Computed values

Compound & Symmetry & System & Method & Result & expt. \\
\hline
ordered PtHg$_{0.25}$Zn$_{0.75}$ & P4/mmm, No. 123 & - & r²SCAN, harmonic & r2SCAN frequency of the lowest optical mode at Γ (negative values denote imaginary frequencies) 38 cm⁻¹; r2SCAN maximum zone-center phonon frequency without the nonanalytic correction 217 cm⁻¹; DFT (r2SCAN) frequency of the lowest-lying period-doubling lattice mode (imaginary taken as negative) 18 cm⁻¹; softest unstable phonon frequency calculated with the r2SCAN functional (negative, or 0 if there is none) 0 cm⁻¹; r²SCAN maximum phonon frequency ω$_{max}$ 217 cm⁻¹; r²SCAN mean phonon frequency 124 cm⁻¹ & - \\
ordered Nb$_{3}$Sn$_{0.25}$Ge$_{0.75}$ & Fm-3, No. 202 & - & r²SCAN, harmonic & r2SCAN frequency of the lowest optical mode at Γ (negative values denote imaginary frequencies) 49 cm⁻¹; r2SCAN maximum zone-center phonon frequency without the nonanalytic correction 223 cm⁻¹; DFT (r2SCAN) frequency of the lowest-lying period-doubling lattice mode (imaginary taken as negative) 65 cm⁻¹; softest unstable phonon frequency calculated with the r2SCAN functional (negative, or 0 if there is none) 0 cm⁻¹; r²SCAN maximum phonon frequency ω$_{max}$ 223 cm⁻¹; r²SCAN mean phonon frequency 148 cm⁻¹ & - \\
Os$_{3}$W & P6$_{3}$/mmc, No. 194 & - & r²SCAN, harmonic & r2SCAN frequency of the lowest optical mode at Γ (negative values denote imaginary frequencies) 105 cm⁻¹; r2SCAN maximum zone-center phonon frequency without the nonanalytic correction 202 cm⁻¹; DFT (r2SCAN) frequency of the lowest-lying period-doubling lattice mode (imaginary taken as negative) 94 cm⁻¹; softest unstable phonon frequency calculated with the r2SCAN functional (negative, or 0 if there is none) 0 cm⁻¹; r²SCAN maximum phonon frequency ω$_{max}$ 213 cm⁻¹; r²SCAN mean phonon frequency 154 cm⁻¹ & - \\
AuLaO$_{3}$ & Pbcm, No. 57 & element: Au & r²SCAN, harmonic & r2SCAN frequency of the lowest optical mode at Γ (negative values denote imaginary frequencies) 55 cm⁻¹; r2SCAN maximum zone-center phonon frequency without the nonanalytic correction 664 cm⁻¹; DFT (r2SCAN) frequency of the lowest-lying period-doubling lattice mode (imaginary taken as negative) 30 cm⁻¹; softest unstable phonon frequency calculated with the r2SCAN functional (negative, or 0 if there is none) 0 cm⁻¹; r²SCAN maximum phonon frequency ω$_{max}$ 682 cm⁻¹; r²SCAN mean phonon frequency 307 cm⁻¹ & - \\
ordered SiTe$_{0.5}$S$_{1.5}$ & C2, No. 5 & - & r²SCAN+rVV10, harmonic & r2SCAN frequency of the lowest optical mode at Γ (negative values denote imaginary frequencies) 78 cm⁻¹; r2SCAN maximum zone-center phonon frequency without the nonanalytic correction 527 cm⁻¹; DFT (r2SCAN) frequency of the lowest-lying period-doubling lattice mode (imaginary taken as negative) 31 cm⁻¹; softest unstable phonon frequency calculated with the r2SCAN functional (negative, or 0 if there is none) 0 cm⁻¹; r²SCAN maximum phonon frequency ω$_{max}$ 564 cm⁻¹; r²SCAN mean phonon frequency 268 cm⁻¹ & - \\
AgAl$_{3}$Sb$_{2}$Te$_{2}$ & P-4m2, No. 115 & element: Ag & r²SCAN+rVV10, harmonic & r2SCAN frequency of the lowest optical mode at Γ (negative values denote imaginary frequencies) 32 cm⁻¹; r2SCAN maximum zone-center phonon frequency without the nonanalytic correction 348 cm⁻¹; DFT (r2SCAN) frequency of the lowest-lying period-doubling lattice mode (imaginary taken as negative) 22 cm⁻¹; softest unstable phonon frequency calculated with the r2SCAN functional (negative, or 0 if there is none) 0 cm⁻¹; r²SCAN maximum phonon frequency ω$_{max}$ 350 cm⁻¹; r²SCAN mean phonon frequency 171 cm⁻¹ & - \\
Be$_{3}$Co$_{4}$GeNiSi & R3m, No. 160 & - & r²SCAN, harmonic & r2SCAN frequency of the lowest optical mode at Γ (negative values denote imaginary frequencies) 135 cm⁻¹; r2SCAN maximum zone-center phonon frequency without the nonanalytic correction 498 cm⁻¹; DFT (r2SCAN) frequency of the lowest-lying period-doubling lattice mode (imaginary taken as negative) 72 cm⁻¹; softest unstable phonon frequency calculated with the r2SCAN functional (negative, or 0 if there is none) 0 cm⁻¹; r²SCAN maximum phonon frequency ω$_{max}$ 498 cm⁻¹; r²SCAN mean phonon frequency 305 cm⁻¹ & - \\
Sn4WO11 & P-1 & - & r²SCAN, harmonic & r2SCAN frequency of the lowest optical mode at Γ (negative values denote imaginary frequencies) 61 cm⁻¹; r2SCAN maximum zone-center phonon frequency without the nonanalytic correction 943 cm⁻¹; DFT (r2SCAN) frequency of the lowest-lying period-doubling lattice mode (imaginary taken as negative) 31 cm⁻¹; softest unstable phonon frequency calculated with the r2SCAN functional (negative, or 0 if there is none) 0 cm⁻¹; r²SCAN maximum phonon frequency ω$_{max}$ 961 cm⁻¹; r²SCAN mean phonon frequency 393 cm⁻¹ & - \\
ScTc$_{2}$ & Fd-3m, No. 227 & - & r²SCAN, harmonic & r2SCAN frequency of the lowest optical mode at Γ (negative values denote imaginary frequencies) 118 cm⁻¹; r2SCAN maximum zone-center phonon frequency without the nonanalytic correction 310 cm⁻¹; DFT (r2SCAN) frequency of the lowest-lying period-doubling lattice mode (imaginary taken as negative) 70 cm⁻¹; softest unstable phonon frequency calculated with the r2SCAN functional (negative, or 0 if there is none) 0 cm⁻¹; r²SCAN maximum phonon frequency ω$_{max}$ 310 cm⁻¹; r²SCAN mean phonon frequency 171 cm⁻¹ & - \\
BiLiS$_{2}$ & R-3m, No. 166 & - & r²SCAN, harmonic & r2SCAN frequency of the lowest optical mode at Γ (negative values denote imaginary frequencies) 56 cm⁻¹; r2SCAN maximum zone-center phonon frequency without the nonanalytic correction 268 cm⁻¹; DFT (r2SCAN) frequency of the lowest-lying period-doubling lattice mode (imaginary taken as negative) 34 cm⁻¹; softest unstable phonon frequency calculated with the r2SCAN functional (negative, or 0 if there is none) 0 cm⁻¹; r²SCAN maximum phonon frequency ω$_{max}$ 334 cm⁻¹; r²SCAN mean phonon frequency 154 cm⁻¹ & - \\
F$_{5}$KNi & Pna2$_{1}$, No. 33 & - & r²SCAN, harmonic & r2SCAN frequency of the lowest optical mode at Γ (negative values denote imaginary frequencies) 37 cm⁻¹; r2SCAN maximum zone-center phonon frequency without the nonanalytic correction 712 cm⁻¹; DFT (r2SCAN) frequency of the lowest-lying period-doubling lattice mode (imaginary taken as negative) 23 cm⁻¹; softest unstable phonon frequency calculated with the r2SCAN functional (negative, or 0 if there is none) 0 cm⁻¹; r²SCAN maximum phonon frequency ω$_{max}$ 720 cm⁻¹; r²SCAN mean phonon frequency 306 cm⁻¹ & - \\
CsNiF3 & Pm-3m & - & harmonic phonons (r²SCAN, with PBEsol+U's Born charges) & r2SCAN frequency of the lowest optical mode at Γ (negative values denote imaginary frequencies) 133 cm⁻¹; r2SCAN maximum zone-center phonon frequency without the nonanalytic correction 292 cm⁻¹; DFT (r2SCAN) frequency of the lowest-lying period-doubling lattice mode (imaginary taken as negative) 87 cm⁻¹; softest unstable phonon frequency calculated with the r2SCAN functional (negative, or 0 if there is none) 0 cm⁻¹; r²SCAN maximum phonon frequency ω$_{max}$ 415 cm⁻¹; r²SCAN mean phonon frequency 212 cm⁻¹ & - \\
CsAg$_{2}$TaTe$_{4}$ & #40 & - & r²SCAN, harmonic & r2SCAN frequency of the lowest optical mode at Γ (negative values denote imaginary frequencies) 20 cm⁻¹; r2SCAN maximum zone-center phonon frequency without the nonanalytic correction 215 cm⁻¹; DFT (r2SCAN) frequency of the lowest-lying period-doubling lattice mode (imaginary taken as negative) -5 cm⁻¹; r²SCAN maximum phonon frequency ω$_{max}$ 219 cm⁻¹ & - \\
Cu$_{5}$Sn & F-43m, No. 216 & - & r²SCAN, harmonic & r2SCAN frequency of the lowest optical mode at Γ (negative values denote imaginary frequencies) 47 cm⁻¹; r2SCAN maximum zone-center phonon frequency without the nonanalytic correction 349 cm⁻¹; DFT (r2SCAN) frequency of the lowest-lying period-doubling lattice mode (imaginary taken as negative) 42 cm⁻¹; softest unstable phonon frequency calculated with the r2SCAN functional (negative, or 0 if there is none) 0 cm⁻¹; r²SCAN maximum phonon frequency ω$_{max}$ 349 cm⁻¹; r²SCAN mean phonon frequency 138 cm⁻¹ & - \\
AlBCaO$_{4}$ & Ccc2, No. 37 & - & r²SCAN, harmonic & r2SCAN frequency of the lowest optical mode at Γ (negative values denote imaginary frequencies) 83 cm⁻¹; r2SCAN maximum zone-center phonon frequency without the nonanalytic correction 1383 cm⁻¹; DFT (r2SCAN) frequency of the lowest-lying period-doubling lattice mode (imaginary taken as negative) 45 cm⁻¹; softest unstable phonon frequency calculated with the r2SCAN functional (negative, or 0 if there is none) 0 cm⁻¹; r²SCAN maximum phonon frequency ω$_{max}$ 1398 cm⁻¹; r²SCAN mean phonon frequency 516 cm⁻¹ & - \\
brownmillerite Fe$_{2}$O$_{5}$Sr$_{2}$ & Ima2, No. 46 & - & harmonic phonons (r²SCAN, with PBEsol+U's Born charges) & r2SCAN frequency of the lowest optical mode at Γ (negative values denote imaginary frequencies) 100 cm⁻¹; r2SCAN maximum zone-center phonon frequency without the nonanalytic correction 676 cm⁻¹; DFT (r2SCAN) frequency of the lowest-lying period-doubling lattice mode (imaginary taken as negative) -53 cm⁻¹; softest unstable phonon frequency calculated with the r2SCAN functional (negative, or 0 if there is none) -53 cm⁻¹; r²SCAN maximum phonon frequency ω$_{max}$ 691 cm⁻¹ & highest zone-centre phonon 660 cm⁻¹ (Raman) \\
SiC & Pm-3n & - & r²SCAN, harmonic & r2SCAN frequency of the lowest optical mode at Γ (negative values denote imaginary frequencies) 270 cm⁻¹; r2SCAN maximum zone-center phonon frequency without the nonanalytic correction 1049 cm⁻¹; DFT (r2SCAN) frequency of the lowest-lying period-doubling lattice mode (imaginary taken as negative) 154 cm⁻¹; softest unstable phonon frequency calculated with the r2SCAN functional (negative, or 0 if there is none) 0 cm⁻¹; r²SCAN maximum phonon frequency ω$_{max}$ 1049 cm⁻¹; r²SCAN mean phonon frequency 580 cm⁻¹ & SiC (3C (zinc blende), F-43m): highest zone-centre phonon 797.5 cm⁻¹ (292 K, FTIR reflectance) \\
CuLaSi$_{3}$ & I4mm, No. 107 & - & r²SCAN, harmonic & r2SCAN frequency of the lowest optical mode at Γ (negative values denote imaginary frequencies) 113 cm⁻¹; r2SCAN maximum zone-center phonon frequency without the nonanalytic correction 351 cm⁻¹; DFT (r2SCAN) frequency of the lowest-lying period-doubling lattice mode (imaginary taken as negative) 57 cm⁻¹; softest unstable phonon frequency calculated with the r2SCAN functional (negative, or 0 if there is none) 0 cm⁻¹; r²SCAN maximum phonon frequency ω$_{max}$ 351 cm⁻¹; r²SCAN mean phonon frequency 196 cm⁻¹ & - \\
PrCuO2 & R-3m & - & r²SCAN+rVV10, harmonic & r2SCAN frequency of the lowest optical mode at Γ (negative values denote imaginary frequencies) 114 cm⁻¹; r2SCAN maximum zone-center phonon frequency without the nonanalytic correction 671 cm⁻¹; DFT (r2SCAN) frequency of the lowest-lying period-doubling lattice mode (imaginary taken as negative) -23 cm⁻¹; softest unstable phonon frequency calculated with the r2SCAN functional (negative, or 0 if there is none) -23 cm⁻¹; r²SCAN maximum phonon frequency ω$_{max}$ 728 cm⁻¹ & - \\
Ni$_{2}$Si$_{2}$Sm & I4/mmm, No. 139 & - & r²SCAN, harmonic & r2SCAN frequency of the lowest optical mode at Γ (negative values denote imaginary frequencies) 132 cm⁻¹; r2SCAN maximum zone-center phonon frequency without the nonanalytic correction 357 cm⁻¹; DFT (r2SCAN) frequency of the lowest-lying period-doubling lattice mode (imaginary taken as negative) 90 cm⁻¹; softest unstable phonon frequency calculated with the r2SCAN functional (negative, or 0 if there is none) 0 cm⁻¹; r²SCAN maximum phonon frequency ω$_{max}$ 358 cm⁻¹; r²SCAN mean phonon frequency 218 cm⁻¹ & - \\
GeRuSc$_{2}$ & F-43m, No. 216 & - & r²SCAN, harmonic & r2SCAN frequency of the lowest optical mode at Γ (negative values denote imaginary frequencies) 113 cm⁻¹; r2SCAN maximum zone-center phonon frequency without the nonanalytic correction 281 cm⁻¹; DFT (r2SCAN) frequency of the lowest-lying period-doubling lattice mode (imaginary taken as negative) 37 cm⁻¹; softest unstable phonon frequency calculated with the r2SCAN functional (negative, or 0 if there is none) 0 cm⁻¹; r²SCAN maximum phonon frequency ω$_{max}$ 319 cm⁻¹; r²SCAN mean phonon frequency 175 cm⁻¹ & - \\
BNSe & P21 & - & r²SCAN+rVV10, harmonic & r2SCAN frequency of the lowest optical mode at Γ (negative values denote imaginary frequencies) 7 cm⁻¹; r2SCAN maximum zone-center phonon frequency without the nonanalytic correction 1374 cm⁻¹; DFT (r2SCAN) frequency of the lowest-lying period-doubling lattice mode (imaginary taken as negative) 3 cm⁻¹; softest unstable phonon frequency calculated with the r2SCAN functional (negative, or 0 if there is none) 0 cm⁻¹; r²SCAN maximum phonon frequency ω$_{max}$ 1546 cm⁻¹; r²SCAN mean phonon frequency 603 cm⁻¹ & - \\
Ge$_{4}$Mo$_{11}$Sc$_{9}$Si$_{12}$ & Pm, No. 6 & element: Ge & r²SCAN, harmonic & r2SCAN frequency of the lowest optical mode at Γ (negative values denote imaginary frequencies) 81 cm⁻¹; r2SCAN maximum zone-center phonon frequency without the nonanalytic correction 427 cm⁻¹; DFT (r2SCAN) frequency of the lowest-lying period-doubling lattice mode (imaginary taken as negative) 49 cm⁻¹; softest unstable phonon frequency calculated with the r2SCAN functional (negative, or 0 if there is none) 0 cm⁻¹; r²SCAN maximum phonon frequency ω$_{max}$ 431 cm⁻¹; r²SCAN mean phonon frequency 249 cm⁻¹ & - \\
Be$_{4}$PdPt & F222, No. 22 & element: Be & r²SCAN, harmonic & r2SCAN frequency of the lowest optical mode at Γ (negative values denote imaginary frequencies) 146 cm⁻¹; r2SCAN maximum zone-center phonon frequency without the nonanalytic correction 550 cm⁻¹; DFT (r2SCAN) frequency of the lowest-lying period-doubling lattice mode (imaginary taken as negative) 84 cm⁻¹; softest unstable phonon frequency calculated with the r2SCAN functional (negative, or 0 if there is none) 0 cm⁻¹; r²SCAN maximum phonon frequency ω$_{max}$ 581 cm⁻¹; r²SCAN mean phonon frequency 332 cm⁻¹ & - \\